DFT results

## ordered SnSe0.8Te0.2 [I4/mmm], in the Pb5Se4Te lattice
HSE results
remark: doubtful: the gap is so narrow that the bands may be crossed or inverted
computed lowest direct bandgap: 0.026 eV
experimental value: unstrained SnSe0.8Te0.2 (alloy, Pnma): optical gap = 0.6 eV (298 K, Te content approximately 20%, near solubility limit)

## Ga4Se3S [P63mc], +2.4% uniaxial strain along [1-100]
r²SCAN results
computed lowest direct bandgap: 1.322 eV

## C4H5N3O5 [P-1]
DFT-LDA results
computed lowest direct bandgap: 2.643 eV

## ZrS2O8 [C2/m]
HSE results
computed lowest direct bandgap: 5.262 eV
median optical transition energy: 12.69 eV

## C3H12GaN [R3m]
HSE06+D3(BJ) results
computed lowest direct bandgap: 7.013 eV

## Cu3AgCd2Si2O4Te4 [C2]
HSE results
computed lowest direct bandgap: 1.774 eV

## ZrP2O6H2 [P-3m1], biaxially strained by -1.6% in the (0001) plane
r2SCANh results
computed lowest direct bandgap: 6.113 eV

## MgAg2C2O6 [P-3]
mBEEF results
computed lowest direct bandgap: 3.157 eV

## ZrSeTe [I212121], -0.5% [010] uniaxial strain
GW (G0W0 from HSE06) results
computed lowest direct bandgap: 2.631 eV
median optical transition energy: 5.067 eV

## BaWO4 (barium tungstate) [Cmcm]
r²SCAN results
computed lowest direct bandgap: 2.490 eV

## Ag2GeS3 [Cmc21], -3.6% axial strain along [010] at fixed cross-section
HSE results
computed lowest direct bandgap: 1.935 eV
ΔE vs. the undeformed cell: 7.910 meV/atom
uniaxial stress (tension positive): -3.069 GPa
experimental value: unstrained Ag2GeS3 (Cmc21): smallest direct gap = 2.13 eV (powder, UV-vis diffuse reflectance)

## C6H8N2O2 [P21/c]
rVV10 results
computed lowest direct bandgap: 2.174 eV

## MgCd2Zn4Te7 [R3m], at a pressure of 2 GPa
AK13 results
computed lowest direct bandgap: 2.005 eV

## MgZn3Se3Te [P3m1]
HSE results
computed lowest direct bandgap: 1.616 eV

## La3Y2LuO9 [P3m1], biaxially strained by -1.5% in the (10-10) plane
r²SCAN results
computed lowest direct bandgap: 3.880 eV

## CuNbO3 [C2/m]
DFT-LDA results
computed lowest direct bandgap: 1.288 eV
experimental value: smallest direct gap = 2.09 eV (powder, diffuse reflectance)

## C10H10Br2N2Pd [C2/m], biaxially strained by -2% in the (100) plane
rVV10 results
computed lowest direct bandgap: 1.891 eV

## BaSrTi2Sn4O12 [I4mm], biaxially strained by -2% in the (001) plane
GW (G0W0 from HSE06) results
computed lowest direct bandgap: 3.703 eV

## Sr3Ca3SeTeS4 [C2]
DSH results
computed lowest direct bandgap: 3.825 eV

## Mg2AlBiO6 [R3], biaxially strained by +0.8% in the (0001) plane
HSE results
computed lowest direct bandgap: 3.281 eV
ΔE vs. the undeformed cell: 1.434 meV/atom
direction-averaged in-plane stress σip (positive for tension): 2.968 GPa

## Sr2CdPBi [P21/m]
HSE results
computed lowest direct bandgap: 0.543 eV

## AuGaSnSe4 [I-4]
MGGAC results
computed lowest direct bandgap: 1.463 eV

## Mg2Zn3S2Te3 [R3m]
GW (G0W0 from r2SCAN) results
computed lowest direct bandgap: 1.924 eV

## Ag4SnSiS2Te4 [Cm]
sX-LDA results
computed lowest direct bandgap: 0.862 eV